Simulation summary

DFT (LDA) gives Bi3 Ir1 (Pnma) an average volume per atom of 26.3 Å^3/atom.

DFT-PBEsol gives Nb2C (Pnma) a resistivity ρ at 300 K of 39.9 μΩ cm. Experiment gives Nb2C (hcp, P63/mmc) a resistivity of 65 μΩ cm (298 K).

DFT-PBEsol gives ScRu3Al2 (Cmmm) an E_f of -0.58 eV atom⁻¹.

DFT-r2SCAN predicts that La2Mo3O12 (C2/c) has a G of 29 GPa and a modulus of elasticity of 75 GPa.

r2SCAN+U predicts that Na1 O13 P2 V3 (Pna21) has a computed energy band gap of 2.31 eV.

AMSET without the carriers' screening of phonons (r2SCAN's bands fitted to HSE06's, without spin-orbit coupling) gives ZnInAsS (R3m) (temperature: 600, bands: hse06, carriers: holes, doping: 19) a hole mobility at 600 K (AMSET) of 31 cm²/(V s), an AMSET hole mobility along the second-best axis at 600 K of 45 cm²/(V s), a polar optical phonon (POP) fraction of intrinsic hole scattering at 600 K of 90 %, a Fröhlich scattering rate for holes in the pristine material at 600 K of 109.2 per ps, a hole mobility at p = 10¹⁹ cm⁻³ and 600 K (AMSET) of 25 cm²/(V s) and a p-type conductivity at p = 10¹⁹ cm⁻³ and 600 K (AMSET) of 41 S/cm.

r2SCAN+rVV10 gives a (102)-oriented Ag1 Cu1 Si1 Te4 Zn1 surface (I-4) an E_surf of 0.45 J/m².

DFT-PBEsol gives Ge1 O6 Te2 (P21/c) (temperature: 300) a lattice thermal conductivity κl parallel to c at T = 300 K from Boltzmann transport calculations with the PBEsol functional of 4.96 W/(m K).

DFT-r2SCAN predicts that As2 Cu4 Sr1 (R-3m) has an average volume per atom of 16.8 Å^3/atom. When As2 Cu4 Sr1 (R-3m) is measured, the volume is 17.08 Å³/atom (diffraction).

DFT-r2SCAN gives a (001)-oriented Ni2 Pd3 surface (C2/c) an E_surf of 1.55 J/m².

DFT-r2SCAN gives O8 Sn1 Zr3 (P1) (temperature: 300) a c-axis κ_lat at 300 K from first-principles Boltzmann transport (r²SCAN) of 6.11 W/(m K).

r2SCAN+U+rVV10 gives Ge1 O8 Ti3 (Cmmm) a net magnetic moment μ of 0.00 Bohr magnetons per atom.

DFT-r2SCAN gives Ag1 As1 Ga2 Se2 (I-4m2) (temperature: 600, carriers: electrons, doping: 19) an effective energy of the polar optical phonons of 25 meV and a longitudinal modulus used as AMSET input of 94 GPa.

isotropic Eliashberg theory in r2SCAN gives Mg1 N5 Ti4 (Immm) a superconducting critical temperature Tc (isotropic Migdal–Eliashberg, r2SCAN, with any spin–orbit coupling correction) of 8.4 K.

DFT-r2SCAN predicts that a (352)-oriented tetragonal PdS surface (remark: may be polar) has an E_surf of 0.98 J/m².

PBE0 gives Mg1 O3 Zr1 (R3c) a computed minimum vertical gap between the valence and conduction bands of 7.29 eV, a density of 4.74 g/cm³ and an E_hull (compound itself excluded from the hull) of 43 meV atom⁻¹.

Boltzmann equation in r2SCAN+rVV10 predicts that S1 Si1 (Cmc21) has a fraction of the phonon thermal conductivity carried by interband tunneling at 300 K (r2SCAN BTE) of 1.00 %, a r2SCAN+rVV10 anisotropy ratio (max/min) of the lattice thermal conductivity at 300 K of 15.6, a worst-direction phonon thermal conductivity kph at 300 K (Boltzmann transport, r2SCAN) of 1.37 W/(m K), a r2SCAN+vdW average phonon linewidth-to-frequency ratio at 300 K of 1.8 % and a κl,avg (300 K, phonon BTE, r2SCAN) of 12.97 W/(m K).

derived from AMSET without the carriers' screening of phonons (r2SCAN's bands fitted to HSE06's, with spin-orbit coupling), and from the phonons' Boltzmann equation (r2SCAN+rVV10) gives Cu1 La3 Se7 Si1 (P63) an n-type zT_max at 900 K with κ_lat extrapolated from 300 K of 0.472.

r2SCAN+U predicts that La4 Li1 Ni1 O8 (Cmmm) has an average volume per atom of 13.0 Å^3/atom.

G0W0 from r2SCAN gives Ag1 Ge1 Li3 (R3m) an inelastic lifetime τ of 2 eV electrons in the G0W0 approximation of 6.3 fs, a λ_IMFP of electrons at an energy of 2 eV (G0W0) of 4.7 nm, a λ_IMFP of electrons at an energy of 5 eV (G0W0) of 1.7 nm, an inelastic lifetime τ of 2 eV holes in the G0W0 approximation of 4.5 fs and an inelastic mean free path (IMFP) of 2 eV holes from G₀W₀ of 2.8 nm.

r2SCAN+U with the gap of HSE06, with independent particles predicts that Cu3 Ge5 K2 O14 (P-1) has an optical constant k of the film at 365 nm of 0.00 and a film n at 365 nm of 1.86.

Boltzmann equation in the hybrid HSE06 predicts that As4 Ga4 S1 Zn1 (R3m) has an off-diagonal share of the lattice thermal conductivity at 300 K in an HSE06 BTE calculation of 0.90 %, a highest-to-lowest directional ratio of lattice thermal conductivity κl at 300 K obtained by solving the BTE with HSE06 of 1.32, a phonon thermal conductivity κph in the direction where it is lowest, from the Boltzmann equation with HSE06 at 300 K of 16.81 W/(m K), a mode-averaged relative phonon linewidth ⟨Γ/ω⟩ (HSE06 + BTE, 300 K) of 1.06 %, an average lattice thermal conductivity at 300 K from the Boltzmann transport equation (HSE06) of 20.34 W/(m K) and an average lattice thermal conductivity at 300 K for a grain size of 20 nm (HSE06) of 3.98 W/(m K).

DFT-HSE06 gives sinoite (Si2ON2) a static dielectric constant κ of 5.9. Measurements on it find a static permittivity of 6.1 (orthorhombic, ceramic, sintered with Li2O additive).

Boltzmann transport with scattering in proportion to the density of states (r2SCAN's bands fitted to HSE06's, with spin-orbit coupling) predicts that CdBe2Se3 (Cmc21) (temperature: 900, bands: hse06, doping: 20) has a S (n-type, 10²⁰ cm⁻³, 900 K, τ ∝ 1/DOS) of -49 μV/K and a S (p = 10²⁰ cm⁻³, T = 900 K, τ⁻¹ ∝ DOS) of 174 μV/K.

DFT-HSE06 predicts that Bi3SbO7 (P-1) has a net magnetic moment μ of 0.00 Bohr magnetons per atom.

DFT-r2SCAN predicts that Fe12 Mn17 (I-43m) has a density of 6.99 g/cm³, an E_hull (compound itself excluded from the hull) of 112 meV atom⁻¹, a cohesive energy per atom of 3.71 eV atom⁻¹ and an electronic density of states at the Fermi level N(EF) of 0.57 per eV per atom.

DFT-r2SCAN gives a (511)-oriented Ir1 Mn2 surface (Cmmm) an E_surf of 2.35 J/m².

DFT-r2SCAN predicts that Ba2 O4 Sc1 (I4/mmm) has a ρλ of 38.9 10⁻¹⁶ Ω m², a minimum ρλ over the transport axes of 26.5 10⁻¹⁶ Ω m², a (ρλ)_max (worst axis) of 50.9 10⁻¹⁶ Ω m² and a net transport spin polarization along the majority-spin direction of -100 %.

r2SCAN+rVV10 predicts that a (10-16)-oriented As4 Ba1 Th3 surface (P63/mmc) has an E_surf of 1.25 J/m².

DFT-r2SCAN gives S1 Zr1 (P4/nmm) (wavelength: 930, thickness: 10) an absolute reflectance anisotropy between polarizations at 930 nm of 34 points.

AMSET without the carriers' screening of phonons (r2SCAN's bands fitted to HSE06's, with spin-orbit coupling) predicts that SnGeSe2 (Pmc21) has a hole mobility at 600 K (AMSET) of 17 cm²/(V s), a maximum p-type power factor at 600 K from AMSET of 10.8 μW/(cm K²), a S (AMSET, p = 10¹⁹ cm⁻³, T = 600 K) of 388 μV/K, a ZT_max (p-type, T = 600 K, κph assumed) of 0.44, an AMSET hole mobility along the second-best axis at 600 K of 18 cm²/(V s) and a Fröhlich scattering rate for holes in the pristine material at 600 K of 148.1 per ps.

DFT-r2SCAN predicts that Ruddlesden-Popper K3Zn2F7 has a G of 28 GPa and a modulus of elasticity of 74 GPa.